Simulation summary

Q: What does DFT-LDA give for Tl substituting for Hg in HgZn2S2Se [P3m1] (1 in 4) (remark: doubtful: the moment doesn't fit the electron count, so bands are partly filled on this k-mesh)?
A: The computed widest gap near the Fermi level is 0.212 eV and the computed gap between filled and empty levels is 0.000 eV.

Task: estimate the hybrid DFT (HSE06) result for a Cl(P) center in wurtzite boron phosphide (1 in 36).
Answer: computed widest gap near the Fermi level 0.744 eV and computed gap between filled and empty levels 0.000 eV
When undoped BP (F-43m) is measured, the band gap is 2.0 eV (298 K).

Q: What does DD-r²SCANH give for a Si(P) center in rhombohedral Sr2PAt [R-3m] (1 in 7) (remark: doubtful)?
A: The computed widest gap near the Fermi level is 1.451 eV.

Task: estimate the TASK result for a B(Si) center (site 3 of 7) in orthorhombic GeSi5 [Pmm2] (10% B).
Answer: computed widest gap near the Fermi level 0.498 eV and computed gap between filled and empty levels 0.000 eV

Q: What does HSE03 give for a 2D slab of indium(III) chloride?
A: The computed widest gap near the Fermi level is 5.122 eV and the computed gap between filled and empty levels is 5.122 eV.

Task: estimate the DFT (r2SCAN) result for a Mo(Mg) center in chalcopyrite magnesium silicon phosphide [I-42d] (6.25% Mo).
Answer: computed widest gap near the Fermi level 0.830 eV and computed gap between filled and empty levels 0.590 eV
In experiments on undoped MgSiP2 (chalcopyrite, I-42d), the band gap is 2.34 eV (UV-vis-NIR transmittance).

Task: estimate the HSE06+D3(BJ) result for a Hf(Sb) center in tetradymite-type Sb2SeTe2 [R-3m] (1 in 14) (remark: doubtful: the k-mesh, or the interpolation on it, may be too coarse).
Answer: computed widest gap near the Fermi level 0.573 eV
As measured, undoped Sb2SeTe2 (R-3m) has a band gap of 0.34 eV (296 K, optical transmission).

Q: What does DD-r²SCANH give for a neutral Ca(i) center in tetragonal Ba2Ca2PBiO [I4mm] (35-atom cell) (remark: doubtful: a hybrid seldom loses a moment, so this one has probably kept a false state from its start)?
A: The computed widest gap near the Fermi level is 0.854 eV, the net spin moment of the cell is 0.000 μB and the largest spin moment on one atom is 0.001 μB.

Q: What does v2-sregTM give for a Pb(Sb) center (6-fold site) in rhombohedral LaSb5O12 [R-3m] (1 in 10)?
A: The computed widest gap near the Fermi level is 2.865 eV and the computed gap between filled and empty levels is 0.000 eV.

Task: estimate the DFT (PBEsol) result for Ag substituting for Be in wurtzite BeO [P63mc] (1 in 18).
Answer: computed widest gap near the Fermi level 4.587 eV and computed gap between filled and empty levels 0.000 eV
When undoped BeO (P63mc) is measured, the band gap is 10.6 eV.

Task: estimate the TM result for P substituting for Te (next to 4 Cd) in MgCd5Te6 [P2] (1 in 12).
Answer: computed widest gap near the Fermi level 1.212 eV and computed gap between filled and empty levels 0.000 eV

Q: What does DFT-LDA give for tetragonal Al2GaInN4 [I-42m]?
A: The computed widest gap near the Fermi level is 2.005 eV and the computed gap between filled and empty levels is 2.005 eV.

Task: estimate the r²SCAN0 result for trigonal AlGa3NP3 [P3m1].
Answer: computed widest gap near the Fermi level 1.170 eV and computed gap between filled and empty levels 1.170 eV

Task: estimate the HISS result for monoclinic AuAsO3 [C2/m].
Answer: computed widest gap near the Fermi level 0.895 eV and computed gap between filled and empty levels 0.895 eV

Q: What does GW (G₀W₀@r²SCAN) give for a neutral v(F) center (site 1 of 6) in triclinic Ag3SbF12 [P-1] (32-atom cell)?
A: The computed widest gap near the Fermi level is 1.339 eV and the computed gap between filled and empty levels is 1.198 eV.

Q: What does HSE06+D3(BJ) give for a neutral S(In) center (site 1 of 3) in trigonal Ga5In3Se6S2 [P3m1] (48-atom cell)?
A: The computed widest gap near the Fermi level is 0.909 eV and the computed gap between filled and empty levels is 0.000 eV.